Computed values

[DFT-PBE] SiGe [Fmmm]: theoretical band-gap energy = 0.00 eV [experiment: Si0.5Ge0.5 (alloy, amorphous): optical gap 1.43 eV (film, hydrogenated a-Si,Ge:H, about 50 at.% Ge, magnetron sputtered, Tauc plot)]
[DFT-PBEsol] NbCr3Ta2C6 [Pmmm], +0.75% uniaxial strain along [010]: theoretical band-gap energy = 0.00 eV
[vdW-DF-cx] antifluorite K2Se, on the lattice of K2S: theoretical band-gap energy = 2.51 eV
[HSE06@PBE] ZnCd2Br6 [P-3m1]: theoretical band-gap energy = 3.87 eV
[HSE06@PBE] TaLaN2F2 [Cmc21], +3.38% shear strain between [001] and [010]: theoretical band-gap energy = 3.84 eV
[DFT-PBEsol] PbSnF4 [C2221], -1% biaxial strain in the (010) plane: theoretical band-gap energy = 3.08 eV [experiment: unstrained PbSnF4 (fluorite, Fm-3m): band gap 3.5 eV (quenched to room temperature)]
[DFT-PBEsol] ordered Mg0.5Cd0.5Te [P-4m2], +2.4% uniaxial strain along [001]: theoretical band-gap energy = 1.38 eV
[DFT-r2SCAN] VMo2Zr3N6 [P3m1]: theoretical band-gap energy = 0.00 eV
[DFT-PBE] Ga2NiGd [Cmmm]: theoretical band-gap energy = 0.00 eV
[PW91] SnMgH3 [Cmcm]: theoretical band-gap energy = 0.00 eV
[DFT-r2SCAN] Mg3Zn5S8 [Pm]: theoretical band-gap energy = 3.15 eV
[r2SCAN+D3(BJ)] Zn3P2 [P-3m1]: theoretical band-gap energy = 0.00 eV [experiment: Zn3P2 (tetragonal, P42/nmc): band gap 1.5 eV (direct)]
[DFT-PBEsol] SnPb4S4Te [R3m]: theoretical band-gap energy = 0.15 eV
[WC] NbIr2RuO8 [Imm2]: theoretical band-gap energy = 0.00 eV
[DFT-PBE] Sn2Cu2La [P4/nmm], +1.5% uniaxial strain along [001]: theoretical band-gap energy = 0.00 eV
[DFT (LDA)] FeSi-type RuSi [P213]: theoretical band-gap energy = 0.21 eV [experiment: band gap 0.31 eV (activated resistivity)]
[HSE06@PBE] ordered In0.5Al0.5P0.25As0.75 [Cm], -0.8% uniaxial strain along [010]: theoretical band-gap energy = 1.56 eV
[DFT (LDA)] Ga4Al3N7 [R3m]: theoretical band-gap energy = 2.61 eV
[LDA (VWN)] ordered Ge0.5Si0.5C [P-6m2], at 8 GPa: theoretical band-gap energy = 0.00 eV
[DFT-r2SCAN] CuZnMg [Imma]: theoretical band-gap energy = 0.00 eV
[PBE0@PBE] ordered Sn1.5Ge0.5SiN4 [Pm], +1.6% biaxial strain in the (010) plane: theoretical band-gap energy = 2.85 eV
[DFT-r2SCAN] ordered Cd0.5Zn0.5O [R3m]: theoretical band-gap energy = 0.24 eV
[DFT-PBEsol] GeIn [Pm-3m], on the lattice of PdIn: theoretical band-gap energy = 0.00 eV
[DFT-HSE06] Ba2ZrTiO6 [P4mm]: theoretical band-gap energy = 3.92 eV [experiment: Ba2ZrTiO6 (alloy, Pm-3m): band gap 3.3 eV (diffuse reflectance)]
[HSE06@PBE] WZ AlAs, +2% biaxial strain in the (0001) plane: theoretical band-gap energy = 1.98 eV [experiment: unstrained AlAs (F-43m): band gap 2.17 eV (298 K)]
[PBE0@PBE] cubic Li3Bi [Fm-3m], +2.4% biaxial strain in the (001) plane, other dimensions held: theoretical band-gap energy = 1.36 eV [experiment: unstrained Li3Bi (Fm-3m): band gap 0.7 eV (thermal gap)]
[PW91] cubic TiSrO3 [Pm-3m]: theoretical band-gap energy = 1.83 eV [experiment: band gap 3.2 eV (bulk)]
[HSE06@PBE] alpha-quartz SiO2 [P3121], +0.75% biaxial strain in the (0001) plane: theoretical band-gap energy = 7.63 eV [experiment: unstrained SiO2 (quartz, P3121): band gap 9.0 eV (approximate)]
[HSE06@PBE] Nb2O5 [Pmmn], +2% uniaxial strain along [001], other dimensions held: theoretical band-gap energy = 4.31 eV [experiment: Nb2O5 (phase not stated): band gap 3.4 eV (n-type)]
[HSE06@PBE] ordered Hf0.5Zr0.5O2 [P-4m2], +1.12% shear strain between [110] and [001]: theoretical band-gap energy = 6.28 eV
[DFT-HSE06] Al2SeS, sheet: theoretical band-gap energy = 2.87 eV
[DFT-PBEsol] AlIn2N3 [P-3m1], +2.4% uniaxial strain along [11-20]: theoretical band-gap energy = 0.80 eV